Computed values

Compound; Space group; System; Functional; Remark; net spin moment [μB/atom]; measured
Br₂CrFGa; P4/mmm; spins alternating (100) planes; TASK; -; 0.00; -
Co₃Ni₃Pt₂; R3m; -; PBEsol; -; 0.93; -
CaCs₂Mn₂Te₄; C2/m; +2.4% biaxial strain in the (010) plane, other dimensions held; HSE06; -; 0.00; -
CoMnNi₁₄; Amm2; -3.6% uniaxial strain along [010]; HSE06; -; 1.08; -
As₂PdU; P4/nmm; -; r2SCAN; -; 0.44; -
full-Heusler Co₂GeMn; -; -0.8% biaxial strain in the (001) plane; BLYP; -; 1.26; unstrained Co2GeMn (Fm-3m): saturation moment per atom = 1.278 μB (saturation magnetisation)
MnCr2SiSe6; R3; -; LDA; -; 1.09; -
FeMnNi₄Pt₂; Pmm2; +1.6% biaxial strain in the (001) plane, other dimensions held; PBEsol; -; 1.23; -
K₂O₆RuTa; Fm3̄m; -; LDA; not the ground state; 0.00; -
GaMn₃Se₈V; R3m; +1% biaxial strain in the (0001) plane, other dimensions held; r2SCAN; doubtful; 0.54; -
CoCuTi₂; P4/mmm; on the lattice of Ti2CoAu; v2-sregTM; -; 0.21; -
Ag₃CoNi₄; P4mm; -; v2-sregTM; -; 0.51; -